At the PET-OMat-S (machine-learned potential) level, rutile-type iridium oxide shows a cell volume per atom of 11 Å^3/atom. When it is measured, the volume is 10.68 Å³/atom (diffraction). According to HSE06@PBE, the (100) surface plane of Si<sub>3</sub>GeSn<sub>2</sub> (Imm2) (film thickness: 8.2 Å, termination: H) has a calculated smallest direct gap of 1.509 eV. According to DFT-PBEsol, the (11-20) surface plane of magnesium silicon nitride (P3m1) (7.7 Å thick film) has an ionization energy of 4.8 eV. According to r2SCAN+rVV10, Ti replacing Sc (TiSc) (site 1 of 2) in yttrium scandium nitride (Y<sub>2</sub>Sc<sub>3</sub>N<sub>5</sub>) (C2/m) (1 of 9 replaced) (remark: doubtful: it includes the strain energy of another functional's geometry) has a substitutional energy of 0.6 eV. At the DFT (r2SCAN) level, calcium magnesium tungsten oxide (CaMg<sub>5</sub>W<sub>2</sub>O<sub>12</sub>) (P-1) shows a directional harmonic mean hole mass ⟨1/m<sub>h</sub>*⟩⁻¹ of 2.586 m_0 and a ΔH<sub>mix</sub> relative to Ca<sub>3</sub>WO<sub>6</sub> (P21/c) and Mg<sub>3</sub>WO<sub>6</sub> (P21/c) of 38.65 meV atom⁻¹. At the GFN1-xTB (tight binding) level, GeSi<sub>2</sub> (Pm) shows a calculated widest band gap in the vicinity of the Fermi level of 0.289 eV and a calculated energy gap between occupied and unoccupied states of 0.289 eV. According to DFT-PBEsol, ThPd intermetallic (Pnma) has a DOS near E<sub>F</sub> (about ±0.2 eV) of 0.864 states/eV per atom, a Hill shear modulus of 21.22 GPa, a polycrystalline Young's modulus (Hill) of 59.88 GPa, a ν<sub>H</sub> of 0.411, a speed of sound (longitudinal, polycrystalline) of 3.434 km/s and a speed of sound (shear waves, polycrystal) of 1.333 km/s. According to DFT (r2SCAN), Mg<sub>4</sub>Na<sub>4</sub>SbP<sub>3</sub> (Cm) has a formation energy per atom of -0.5 eV/atom. At the DFT (r2SCAN) level, Al<sub>4</sub>GaScIn<sub>2</sub>O<sub>12</sub> (P1) (remark: doubtful: two programs disagree under PBEsol) shows a directional harmonic mean hole mass ⟨1/m<sub>h</sub>*⟩⁻¹ of 5.746 m_0. At the HSE06@PBE level, the (100) surface plane of zirconium silicate (I-4m2) (5.6 Å thick film) shows an ionization energy of 7.1 eV. At the DFT (LDA) level, a 2D form of indium gallium selenide (InGaSe<sub>2</sub>) (P3m1) (4 monolayers) shows a calculated smallest direct gap of 0.602 eV. At the DFT (r2SCAN) level, N substituting for O (next to 2 Ir and 1 Ti) in TiIr2NbO8 (Cmmm) (1 in 16) shows a unit-cell parameter a of 6.533 Å, a lattice parameter b of 6.527 Å, a c of 6.224 Å, a mean dopant–neighbour distance over the 3 closest atoms of 1.974 Å and a volume change per atom of 0.375 %. According to PBEsol+D3(BJ), a sheet of CdCl2 (P-4m2) (4 layers) has a cleavage energy E<sub>cl</sub> of 0.4 J/m2. At the SCAN level, Lu2AlGaB8 (Amm2) (remark: doubtful: it includes the strain energy of another functional's geometry) shows a formation energy per atom of -0.4 eV/atom. According to HSE03, the (11-20) surface plane of Ga<sub>5</sub>PAs<sub>2</sub>Sb<sub>2</sub> (R3m) (4.1 Å thick film) has a calculated smallest direct gap of 2.041 eV. At the DFT-PBEsol level, the (10-10) surface plane of Zr<sub>3</sub>Te<sub>2</sub>S (R32) (7.4 Å thick film) shows a vacuum work function of 3.8 eV.